First-principles data

crystal & space group & system & theory & result & experiment \\
\hline
BaAgBi & P63/mmc & - & r2SCAN & lattice constant a 4.982 Å; cell parameter along the c axis 9.337 Å & a = 4.953, c = 9.146 Å \\
Hf5Fe4Al & P4/mmm & - & PBEsol & lattice constant a 3.113 Å; cell parameter along the c axis 16.10 Å; theoretical density 12.17 g cm⁻³; average nearest-neighbor distance ⟨dNN⟩ 2.697 Å; minimum atomic pair distance r_min 2.658 Å & - \\
FeCo2Ni4 & Cm & - & r2SCAN & lattice constant a 4.276 Å; unit-cell edge length b 2.467 Å; cell parameter along the c axis 14.33 Å; theoretical density 9.016 g cm⁻³; average nearest-neighbor distance ⟨dNN⟩ 2.466 Å; mean Fe–neighbor distance (12 nearest neighbors) 2.486 Å & - \\
Ca2CoC & I-42d & Ba substituting for Ca, 1 in 12 & r2SCAN & lattice constant a 10.00 Å; cell parameter along the c axis 3.589 Å; average of the 4 shortest interatomic distances from the doping site 2.912 Å; relative change in volume per atom 2.033 % & - \\
half-Heusler MnRhSb & - & - & PBEsol & lattice constant a 6.005 Å; theoretical density 8.576 g cm⁻³; average nearest-neighbor distance ⟨dNN⟩ 2.600 Å; mean Rh–neighbor distance (8 nearest neighbors) 2.600 Å & a = 6.152 Å (C1_b half-Heusler, 298 K) \\
Ru3FeGa2 & P4/mmm & cadmium replacing gallium (Cd_Ga), 1 in 8 & r2SCAN & lattice constant a 2.999 Å; cell parameter along the c axis 9.008 Å; average of the 8 shortest interatomic distances from the doping site 2.696 Å; relative change in volume per atom 1.770 % & - \\
CuTi2O5 & C2/c & - & r2SCAN & lattice constant a 10.35 Å; unit-cell edge length b 4.993 Å; cell parameter along the c axis 6.898 Å & - \\
calcium thiosilicate (Ca2SiS4) & Fddd & - & r2SCAN & lattice constant a 7.458 Å; unit-cell edge length b 12.04 Å; cell parameter along the c axis 15.10 Å & - \\
Cu3SbS4 & Pmn21 & Ge substituting for S (site 3 of 3), 1 in 16 & r2SCAN & lattice constant a 7.570 Å; unit-cell edge length b 6.491 Å; cell parameter along the c axis 6.370 Å; average of the 4 shortest interatomic distances from the doping site 2.491 Å; relative change in volume per atom 1.032 % & - \\
CoPt2 & I41/amd & - & r2SCAN & lattice constant a 3.847 Å; cell parameter along the c axis 22.99 Å; theoretical density 17.53 g cm⁻³; average nearest-neighbor distance ⟨dNN⟩ 2.674 Å; minimum atomic pair distance r_min 2.650 Å & - \\
A15 Ti3Ir & - & magnesium replacing iridium (Mg_Ir), 1 in 8 & r2SCAN & lattice constant a 5.027 Å; average of the 12 shortest interatomic distances from the doping site 2.918 Å; relative change in volume per atom 1.894 % & - \\
Ti2MnIr2NiAl2 & P-4m2 & iron replacing nickel (Fe_Ni), 1 in 4 & r2SCAN & lattice constant a 4.212 Å; cell parameter along the c axis 6.012 Å; average of the 8 shortest interatomic distances from the doping site 2.592 Å; relative change in volume per atom -0.267 % & - \\